{"compound": "NaAgSe", "space_group": "Cmme", "method": "DFT-r2SCAN", "remark": "doubtful: it relaxed to a cell whose proportions differ from the given one's by over 8%; without LO-TO splitting", "highest-frequency Γ mode without LO–TO splitting [1/cm]": 236}
{"compound": "body-centered tetragonal ZnO", "method": "DFT-PBEsol", "mean atomic volume [Å³ per atom]": 12.3, "lab value": "ZnO (P63mc): volume 11.90 Å³/atom (298 K, diffraction)"}
{"compound": "B2 RhAl", "space_group": "Pm-3m", "system": "under biaxial strain of -2% in the (110) plane", "method": "DFT-HSE06", "remark": "without LO-TO splitting", "highest-frequency Γ mode without LO–TO splitting [1/cm]": 327}
{"compound": "MoNi", "space_group": "Pmma", "system": "on the lattice of MoPt", "method": "DFT-r2SCAN", "remark": "without LO-TO splitting", "highest-frequency Γ mode without LO–TO splitting [1/cm]": 154}
{"compound": "CdO", "space_group": "Fm-3m", "method": "r2SCAN-L", "mean atomic volume [Å³ per atom]": 13.3, "lab value": "volume 12.95 Å³/atom (diffraction)"}
{"compound": "NbVW2", "space_group": "F-43m", "method": "rSCAN", "calculated energy gap [eV]": 0.00}
{"compound": "AlSiS", "space_group": "R-3m", "system": "under biaxial strain of +1.5% in the (0001) plane", "method": "HSE06+D3(BJ)", "calculated energy gap [eV]": 1.86}
{"compound": "CsLaSe2O8", "space_group": "P-3m1", "system": "same cell size and shape as CsLaS2O8", "method": "DFT-r2SCAN", "lowest zone-center optical phonon frequency (negative if imaginary) [1/cm]": -103.3, "relative permittivity εr (electronic contribution, averaged over directions)": 2.590, "direction-averaged n(0)": 1.609, "birefringence (ne − no)": 0.007}
{"compound": "ordered Mg0.2Cd0.4Hg0.4Te", "space_group": "R3m", "system": "under biaxial strain of -1% in the (0001) plane", "method": "DFT-HSE06", "calculated Eg^dir [eV]": 0.884}
{"compound": "ordered ZrAgGa0.5Al0.5", "space_group": "P-6m2", "method": "SG4", "density of states N(E) averaged over approximately EF ± 0.2 eV [states/eV per atom]": 0.775}
{"compound": "NbS", "space_group": "I41md", "method": "SCAN+rVV10", "mean atomic volume [Å³ per atom]": 15.4, "lab value": "NbS (P-6m2): volume 15.55 Å³/atom (diffraction)"}
{"compound": "LiZn2GaSe4", "space_group": "I-42m", "method": "v2-sregTM", "calculated Eg^dir [eV]": 2.047}
{"compound": "CsRbK2OI2", "space_group": "I4mm", "method": "N12", "shear modulus (VRH average) [GPa]": 4.28, "Young's modulus E in the Hill approximation [GPa]": 11.19, "second-order elastic constant C11 [GPa]": 23.70, "second-order elastic constant C12 [GPa]": 9.08, "second-order elastic constant C13 [GPa]": 3.46}
{"compound": "BaCa2Zn2", "space_group": "Cmmm", "method": "HSE12s", "lowest zone-center optical phonon frequency (negative if imaginary) [1/cm]": 53.88}
{"compound": "Mo2Ru", "space_group": "Cmme", "system": "same cell size and shape as Mo2Ag", "method": "HISS", "calculated energy gap [eV]": 0.00}
{"compound": "SrRuPb2O6", "space_group": "R-3", "method": "PBEsol+DMFT", "largest paramagnetic-state d-shell local moment at long times [μB]": 1.330, "max. d-shell μ_inst [μB]": 2.071}